Computed values

[r2SCAN+D3(BJ)] tetragonal Ba₂BrLuO₃ [P4/nmm, no. 129]: calculated min. direct gap = 3.624 eV
[LDA] cubic ClCsO₄: calculated min. direct gap = 5.476 eV
[HSE06+D3(BJ)] rhombohedral GeS₃Sb [R-3, no. 148]: calculated min. direct gap = 1.034 eV, harmonic average of the effective mass of holes over crystal directions = 0.603 m_0
[HSE06] orthorhombic AgS₃Ta [Cmcm, no. 63] (remark: doubtful): calculated min. direct gap = 0.850 eV
[rVV10] tetragonal AlGaIn₂Se₄ [I-42m, no. 121], fixed In₂AlGaTe₄ cell: calculated min. direct gap = 0.376 eV
[evGW0@r2SCAN] rhombohedral MgO₈S₂Sr [R-3, no. 148], fixed BaMgS₂O₈ cell: calculated min. direct gap = 9.244 eV
[HSE06] MgAgAs-type GePtTi, uniaxial strain ∥ [110]: +1.5%: calculated min. direct gap = 2.480 eV
[HSE06] LiAuH2 [R-3m], +3% uniaxial strain along [0001]: calculated min. direct gap = 1.079 eV
[HSE06] rhombohedral AlGaSe₆Zn₃ [R3m, no. 160]: calculated min. direct gap = 0.219 eV
[HISS] MgZn2In2O6 [R3m]: calculated min. direct gap = 3.560 eV
[LDA] orthorhombic S₃Ti [Cmcm, no. 63], +1.5% biaxial strain parallel to (010), zero out-of-plane strain (remark: doubtful: the gap is so narrow that the bands may be crossed or inverted): calculated min. direct gap = 0.104 eV [experiment: unstrained S3Ti (P21/m): band gap = 1.3 eV]
[r2SCAN+rVV10] InGa4N5 [Imm2]: calculated min. direct gap = 1.320 eV [experiment: InGa4N5 (alloy, P63mc): band gap = 2.66 eV (film, 45 nm, band-edge photoluminescence peak)]
[HSE06] monoclinic KNa₂RbTe₄Zr [P2, no. 3]: calculated min. direct gap = 2.607 eV
[v2-sregTM] hexagonal N₂SeZr₂ [P6₃/mmc, no. 194], biaxially strained by -0.5% in the (0001) plane: calculated min. direct gap = 1.682 eV
[HSE06] monoclinic BeMg₂S₃ [Cc, no. 9], under +3% shear between [010] and [001]: calculated min. direct gap = 4.629 eV
[HSE06+D3(BJ)] HfSn4S6Se4 [P3m1], -0.75% biaxial strain in the (0001) plane: calculated min. direct gap = 1.789 eV
[PBEsol] tetragonal CuFSeSr [P4/nmm, no. 129], uniaxial strain ∥ [110]: +1%: calculated min. direct gap = 1.283 eV [experiment: CuFSeSr (P4/nmm): optical gap = 2.8 eV (at an unstated temperature, by optical transmission, on a film)]
[HSE06] rhombohedral CaH₂Pt [R-3m, no. 166]: calculated min. direct gap = 1.396 eV
[CAM-B3LYP] LuIn2GaO6 [P-6m2]: calculated min. direct gap = 6.372 eV
[DD-PBE0] AgMg2GaO4 [I-42m], +2.25% shear strain between [001] and [100]: calculated min. direct gap = 3.828 eV
[GW (G₀W₀@r2SCAN)] orthorhombic AlGa₂N₄Sc [Cmmm, no. 65], +3% biaxial strain parallel to (010), zero out-of-plane strain: calculated min. direct gap = 1.193 eV
[r2SCAN+D3(BJ)-ATM] tetragonal Cd₂InKSe₄ [I-42m, no. 121] (remark: doubtful: it relaxed to a cell whose proportions differ from the given one's by over 8%): calculated min. direct gap = 0.906 eV
[DSH] hafnon (HfO₄Si), biaxially strained by +1% in the (001) plane: calculated min. direct gap = 9.006 eV
[B3PW91] ScInCO [R-3m]: calculated min. direct gap = 1.018 eV
[rMGGAC] TiSi2-type Al₂Ru, biaxially strained by -0.5% in the (100) plane: calculated min. direct gap = 1.376 eV
[SG4] cubic perovskite Cl₃CsYb, uniaxial strain ∥ [110]: +2.4% (remark: 4f levels left out): calculated min. direct gap = 5.537 eV
[rSCAN] cubic SiSr₂: calculated min. direct gap = 0.478 eV
[MS1] monoclinic HfS₅SeSn₂ [Cm, no. 8], uniaxial strain ∥ [001]: -1.5%: calculated min. direct gap = 1.227 eV
[PBEsol] monoclinic As₃Ca₂Ge₂P [C2, no. 5]: calculated min. direct gap = 0.816 eV
[HSE06] rhombohedral I₆LaNa₂Tl [R3, no. 146], P = 2 GPa: calculated min. direct gap = 3.843 eV
[HSE06] trigonal Al₂As₃B [P3m1, no. 156], under uniaxial strain of +1% in the [0001] direction, other dimensions fixed: calculated min. direct gap = 1.203 eV
[HSE06] AlB3N4 [Pm], -0.5% uniaxial strain along [001]: calculated min. direct gap = 4.959 eV